{"formula": "InGaSe2", "sg": "R3m", "case": "sheet, 2 layers", "xc": "revPBE+D3(BJ)", "cleavage energy [J/m^2]": 0.50}
{"formula": "Hf3TiO8", "sg": "Immm", "case": "(001) surface, 10.1 Å film", "xc": "optB88-vdW", "calculated Eg [eV]": 1.52}
{"formula": "GaCaN", "sg": "No. 129", "case": "O at the N position (O_N), 1/8 substitution", "xc": "PBE", "remark": "doubtful: it includes the strain energy of another functional's geometry", "substitution energy [eV]": -3.58}
{"formula": "zinc-blende CuCl", "sg": "F-43m", "case": "(110) surface, 7.5 Å film", "xc": "PET-OMat-S+D3(BJ) (machine-learned potential)", "surface energy γ [J/m^2]": 0.23}
{"formula": "TlCu2S2(101) surface", "sg": "No. 139", "case": "10.7 Å thick film", "xc": "PBEsol", "average nearest-neighbor distance [Å]": 2.436, "z_max − z_min of the slab's atomic positions [Å]": 9.882, "minimum interatomic distance [Å]": 2.181}
{"formula": "3R-NbS2", "case": "two-dimensional crystal, 2 ML", "xc": "PBE+D3(BJ)", "workfunction [eV]": 6.10}
{"formula": "Ni2TlS2", "sg": "I4/mmm", "case": "(101) surface, 3.6 Å film", "xc": "PBEsol", "mean density of states in a window of roughly ±0.2 eV centred on EF [states/eV per atom]": 0.611}
{"formula": "β-BiAsO4", "xc": "SevenNet-0 (machine-learned potential)", "cell volume per atom [Å³/atom]": 13.1, "lab value": "volume 12.58 Å³/atom (diffraction)"}
{"formula": "ZnMgGe2O6", "sg": "No. 15", "xc": "r2SCAN", "CBM effective mass [m_0]": 0.33}
{"formula": "MnP-type NiSi", "sg": "Pnma", "case": "(001) surface, 11.2 Å film", "xc": "r2SCAN", "workfunction [eV]": 4.48, "lab value": "NiSi (Pnma): work function 4.82 eV"}
{"formula": "beta-Si3N4(0001) surface", "sg": "No. 176", "case": "4.3 Å thick film", "xc": "PBE+D3", "remark": "doubtful: it includes the strain energy of another functional's geometry", "surface energy γ [J/m^2]": 3.12, "lab value": "Si3N4 (phase not stated): mean surface energy 1.8 J/m² (powder, clean, not oxidised)"}
{"formula": "Zr2Se3S", "sg": "Cm", "case": "sheet, 2 layers", "xc": "LDA", "cleavage energy [J/m^2]": 0.25}
{"formula": "ordered NiGe0.5Si0.5", "sg": "No. 4", "xc": "PET-OMat-S (machine-learned potential)", "lowest ω_opt(Γ) (< 0 if imaginary) [cm-1]": 87.61}
{"formula": "Ga3AlB4N4As4", "sg": "No. 187", "xc": "PBE+D3(BJ)", "ρ_calc [g cm⁻³]": 4.237, "average nearest-neighbor distance [Å]": 1.888, "length of lattice vector a [Å]": 6.564, "lattice constant c [Å]": 6.670, "mean Al–neighbor distance (3 nearest neighbors) [Å]": 1.857, "mean Ga–neighbor distance (3 nearest neighbors) [Å]": 1.908}
{"formula": "eta-AuSn4", "sg": "Ccce", "case": "(001) surface, 10.0 Å film", "xc": "LDA", "workfunction [eV]": 4.54}
{"formula": "ordered Sn0.5Ge0.25Si0.25(11-20) surface", "sg": "No. 156", "case": "H-capped slab of thickness 6.4 Å", "xc": "PBE", "electron affinity χ [eV]": 3.46}